Computed values

gallium phosphate(100) surface (I$\bar{4}$), film thickness 7.4 Å by PBEsol -> computed E$_{gap}$ 3.2 eV; vs experimental value: bulk GaPO4 (P3121): band gap 7.1 eV
Cu$_6$ZnGe (P$\bar{6}$m2), neutral copper vacancy defect (Vac$_{\mathrm{Cu}}$) (site 2 of 2), 24-atom cell, μ$_i$ = μ$_i$(pure element) by PET-OMat-S (machine-learned potential) -> defect formation energy 0.6 eV
W2Mo3 (C2/m), (100) surface, 6.5 Å film by EAM (force field) -> surface energy γ 2.5 J m-2
rock-salt PbTe (Fm-3m) by GFN1-xTB (tight binding) -> ω$_{max}$(Γ) of the simulation cell 100.5 cm^-1
Ca$_4$SbAsSe (P3m1) by SevenNet-0 (machine-learned potential) -> E$_f$ -1.2 eV atom⁻¹
1T-nickel ditelluride(10$\bar{1}$1) surface (P$\bar{3}$m1), film thickness 11.1 Å by PBEsol -> surface energy γ 0.5 J m-2
ordered Hf$_{0.5}$Zr$_{0.5}$N (P4/mmm), at a (001) biaxial strain of -0.8% by PBE -> near-Fermi-level density of states (DOS, window half-width ≈ 0.4 eV) 0.297 states/eV per atom
Ge5SSeTe3 (Cm), (010) surface, 4.1 Å film by HSE06 -> computed E$_g$ (direct) 1.549 eV
ordered In$_{0.8}$Ga$_{0.2}$P (Cm), lead at the indium position (Pb$_{\mathrm{In}}$) (site 4 of 4), site fraction 1/12 by optB88-vdW -> computed largest eigenvalue gap in the neighborhood of the Fermi level 0.298 eV, computed ε(lowest unoccupied) − ε(highest occupied) 0.000 eV; vs experimental value: undoped In0.8Ga0.2P (alloy, F-43m): band gap 1.54 eV (single crystal, 300 K, direct, absorption)
YCd2 (P6/mmm) by PBE -> E$_f$ -0.3 eV atom⁻¹
half-Heusler yttrium platinum bismuthide, neutral interstitial bismuth (Bi$_{\mathrm{i}}$), 24-atom cell, μ$_i$ = μ$_i$(pure element) by r²SCAN+rVV10 (remark: doubtful) -> defect formation energy 4.3 eV
yttrium nickel borocarbide (I4/mmm) by PET-OMat-S (machine-learned potential) -> atomic volume 11 A^3/atom
Ru$_2$Fe$_2$PdNi$_3$ (P4mm), silver at the nickel position (Ag$_{\mathrm{Ni}}$) (site 2 of 3), dopant: Ag, 8.33% by PBE -> near-Fermi-level density of states (DOS, window half-width ≈ 0.4 eV) 1.260 states/eV per atom, electron spin polarization in an energy window around E$_F$ -19.86 %, net spin magnetization integrated over the cell 33.16 μ_B, largest single-site spin moment (m$_{max}$) 2.874 μ_B
KNi$_2$Se$_2$ (I4/mmm) by PBEsol -> atomic volume 19 A^3/atom; vs experimental value: volume 20.49 Å³/atom (300 K, diffraction)
wurtzite gallium antimonide by PBE+D3(BJ) (remark: doubtful: the gap is so narrow that the bands may be crossed or inverted) -> computed E$_{gap}$ 0.1 eV; vs experimental value: GaSb (P63mc): band gap 0.84 eV (nanostructure, monochromated valence EELS onset)
ordered Ge$_{0.125}$Si$_{0.875}$ (Amm2) by PBEsol -> lattice parameter a 3.871 angstrom, b 7.734 angstrom, lattice constant c 10.92 angstrom